cubic gallium phosphide by DFT (PBEsol) => G_H 50.29 GPa, polycrystalline Young's modulus (Hill) 126.5 GPa, second-order elastic constant C11 133.7 GPa, second-order elastic constant C12 63.54 GPa, second-order elastic constant C44 64.01 GPa; vs measured: shear modulus 56.5 GPa, Young's modulus 140 GPa, C11 142 GPa (cubic, single crystal, 298 K), C12 62 GPa (zincblende, 300 K), C44 70.28 GPa (single crystal, 300 K)